Simulation summary

At the PBEsol level, Zr₂PdSb₃ (P4̄m2, #115) (+1.5% biaxial strain in the (001) plane) shows a volume of 22.1 Å³ per atom.

According to MACE-MPA-0 (machine-learned potential), Ca3SbCl3 (Pm-3m) has a volume of 30.9 Å³ per atom.

At the PET-OMat-S (machine-learned potential) level, AuInTe₄ (C2/m, #12) (+3% biaxial strain in the (001) plane) (remark: doubtful: the cell's symmetry or starting geometry may have kept it from a lower structure) shows a volume of 30.2 Å³ per atom.

At the PBEsol level, Zn₂Ga₂O₅ (R3m, #160) (-1.5% biaxial strain in the (10-10) plane) shows a volume of 10.8 Å³ per atom.

According to CHGNet 0.3.0 (machine-learned potential), YPd₂In (P6₃/mmc, #194) (at 9 GPa) has a volume of 19.0 Å³ per atom.

At the PBEsol level, Ag₂ZnSiO₄ (I4̄2m, #121) shows a volume of 12.6 Å³ per atom. Experiment gives Ag2ZnSiO4 (Pc) a volume of 12.98 Å³/atom (diffraction).

At the BEEF-vdW level, YTaAl₄ (F4̄3m, #216) shows a volume of 17.8 Å³ per atom.

According to PET-OMat-S (machine-learned potential), CoAlO₃ (R3̄, #148) has a volume of 8.7 Å³ per atom.

According to r2SCAN+D4, Cu3AsSe4 (I-42m) has a volume of 21.1 Å³ per atom.

At the PET-OMat-S (machine-learned potential) level, V₂Cu₂C (R3̄m, #166) shows a volume of 11.8 Å³ per atom.

At the LDA level, Al₂STe₂ (Imm2, #44) shows a volume of 27.3 Å³ per atom.

According to HSE12s, TaNbPt₃ (Cmcm, #63) has a volume of 15.8 Å³ per atom.

At the SevenNet-l3i5 (machine-learned potential) level, NaLaSn₂O₆ (R3, #146) shows a volume of 13.3 Å³ per atom.

At the rev-vdW-DF2 level, O1-NiO₂ shows a volume of 9.8 Å³ per atom.

According to r2SCAN+D3(BJ), CaAu₂O₄ (I4₁/a, #88) has a volume of 12.8 Å³ per atom. In experiments on it, the volume is 12.86 Å³/atom (diffraction).

At the PBEsol level, CuMgAs (P63mc) shows a volume of 19.3 Å³ per atom. Experimentally, CuMgAs (P4/nmm) has a volume of 16.31 Å³/atom (diffraction).

At the r2SCAN+rVV10+SOC level, Ge₂F₂IBr (Cc, #9) shows a volume of 23.9 Å³ per atom.

According to PBEsol, B₄PAsSb₂ (I4̄2m, #121) (-1.5% biaxial strain in the (001) plane) has a volume of 14.7 Å³ per atom.

According to MACE-MPA-0 (machine-learned potential), Be₄Te₃O (P4̄3m, #215) has a volume of 17.5 Å³ per atom.

According to MACE-MPA-0 (machine-learned potential), double perovskite Sr₂AlNbO₆ (+1% biaxial strain in the (001) plane) has a volume of 12.4 Å³ per atom.

According to vdW-DF2, GaAl3PAs3 (Cm) (-1% biaxial strain in the (010) plane) has a volume of 24.3 Å³ per atom.

According to TM, ZrTaHf₂ (Fm3̄m, #225) has a volume of 20.7 Å³ per atom.

At the SCAN level, ZrVB₄ (P6/mmm, #191) (1 + 1 superlattice) shows a volume of 8.9 Å³ per atom.

According to BEEF-vdW, PtAu (Pm3̄m, #221) has a volume of 17.3 Å³ per atom.